Zn4GeSe5 [I4] was studied in LDA, where its hole effective mass m_h* harmonically averaged over directions equals 0.463 m_e.

Zr4AgCu [P4/mmm] was studied in MACE-MPA-0 (machine-learned potential), where its elastic constant C44 equals 60.59 GPa, its isotropic Poisson ratio (VRH) equals 0.337, its speed of sound (longitudinal, polycrystalline) equals 4.634 km/s, its transverse sound velocity v_t of the polycrystalline aggregate equals 2.300 km/s and its Debye temperature from elastic constants equals 280.6 K.

Within HSE06, In4GaAlP6 [P3m1] is found to have a calculated band gap of 1.52 eV.

B2S3 [Cmc21] was studied in PBEsol, where its softest optical mode frequency at q = 0 (negative if unstable) equals 154.7 cm^-1, its mean electronic dielectric constant ε_∞ equals 7.548 and its isotropically averaged refractive index n(λ → ∞) equals 2.747.

Within HSE06, full-Heusler MnCo2Sn (+3% equibiaxial strain in (001), other strain components zero) is found to have a net magnetic moment μ of 1.94 μB/atom. Experiment gives unstrained MnCo2Sn (Fm-3m) a saturation moment per atom of 1.27 μB (saturation magnetisation).

Hf3Pd [P4/mmm] was studied in r2SCAN, where its DOS near E_F (about ±0.2 eV) equals 0.903 states/eV per atom, its ⟨v_F⟩ equals 3.148 10⁵ m/s, its direction-averaged ω_p equals 3.921 eV, its intraband plasma frequency ω_p (E ∥ ab) equals 4.005 eV, its intraband plasma frequency ω_p (E ∥ c) equals 3.746 eV and its ρ × λ (directional average) equals 12.68 10⁻¹⁶ Ω m².

Within r2SCAN, ordered Ga0.625Sc0.375N [P3m1] is found to have a calculated density of 4.946 g/cc, an avg. NN distance r_NN of 1.980 Å, an a-axis length of 3.297 Å, a c-axis length of 21.25 Å and an average distance from the Sc site to its 4 nearest neighbors of 2.058 Å.

Within PBEsol, SrAu2As2 [I4/mmm] is found to have a softest optical mode frequency at q = 0 (negative if unstable) of 28.09 cm^-1.

Within CAM-B3LYP, ordered HfS1.5Se0.5 [Pm] (-2.25% equibiaxial strain in (100), other strain components zero) is found to have a calculated smallest valence-to-conduction band gap at the same k-point of 4.013 eV.

Cs2NaRhI4Br2 [C2/m] (with the lattice vectors of Rb2NaRhI4Br2) was studied in PBEsol (remark: without LO-TO splitting), where its highest phonon wavenumber at q = 0 (without LO–TO splitting) equals 243 cm^-1.

Within r2SCAN, ordered KMg0.5Cd0.5P [P-4m2] (remark: doubtful) is found to have a hole effective mass m_h* harmonically averaged over directions of 0.620 m_e.

Within PBEsol, ErFe2Si2 [I4/mmm] (under biaxial strain of +2% in the (001) plane) is found to have a spin polarization near the Fermi level of -71.96 %, a highest spin magnetic moment among all atomic sites of 2.638 μ_B and an average in-plane stress (σ_xx + σ_yy)/2 (tensile > 0) of 4.347 GPa.

Within PBEsol, AgAlO2 [Pna21] (applied [001]–[010] shear of +2.4%) (remark: doubtful) is found to have a mean electronic dielectric constant ε_∞ of 4.510 and an isotropically averaged refractive index n(λ → ∞) of 2.124.

Mo2RuAl [Immm] was studied in r2SCAN, where its a-axis length equals 3.112 Å, its unit cell dimension b equals 4.194 Å, its c-axis length equals 8.905 Å, its calculated density equals 9.142 g/cc and its avg. NN distance r_NN equals 2.612 Å.

Within LDA, CoIrGe2Si2 [R-3m] (remark: doubtful: it includes the strain energy of another functional's geometry) is found to have an E_form of -0.32 eV per atom.

RhPdAg4 [Pmmm] was studied in AM05, where its DOS near E_F (about ±0.2 eV) equals 0.559 states/eV per atom, its spin polarization near the Fermi level equals -26.10 % and its highest spin magnetic moment among all atomic sites equals 0.553 μ_B.

Within r2SCAN, Sc2RuIr [P4/mmm] is found to have an elastic constant C13 of 107.3 GPa, an elastic constant C33 of 285.1 GPa, an elastic constant C44 of 67.24 GPa, an isotropic Poisson ratio (VRH) of 0.303, a speed of sound (longitudinal, polycrystalline) of 5.264 km/s and a transverse sound velocity v_t of the polycrystalline aggregate of 2.800 km/s.

Within HSE06, Sc2ZnAl [P4/mmm] (under biaxial strain of +1% in the (110) plane) is found to have a calculated band gap of 0.00 eV.

Y2AlN3 [Immm] (under biaxial strain of +2.4% in the (010) plane) was studied in HSE06, where its calculated smallest valence-to-conduction band gap at the same k-point equals 2.277 eV.

Within PET-MAD-S 1.6 (machine-learned potential), Pb2Zn2BiSbF2 [P4mm] is found to have an E_form of -0.92 eV per atom.

Within HSE06, ordered YTiSi0.5Ge0.5 [Imma] is found to have a speed of sound (longitudinal, polycrystalline) of 5.779 km/s, a transverse sound velocity v_t of the polycrystalline aggregate of 3.272 km/s and a Debye temperature from elastic constants of 394.8 K.

PbSnTe2 [R3m] ([1-100] axis strained by +2.4%, remaining dimensions unchanged) was studied in CHGNet 0.3.0 (machine-learned potential), where its softest optical mode frequency at q = 0 (negative if unstable) equals 15.57 cm^-1.

Within LAK, Al4NP2Sb [P-4m2] is found to have a volume of 19.5 Å^3/atom.

Y2SSe2 [Immm] (-3% biaxial strain in the (100) plane) was studied in PET-OMAD-S (machine-learned potential), where its strain energy equals 20.02 meV per atom and its average in-plane stress (σ_xx + σ_yy)/2 (tensile > 0) equals -4.292 GPa.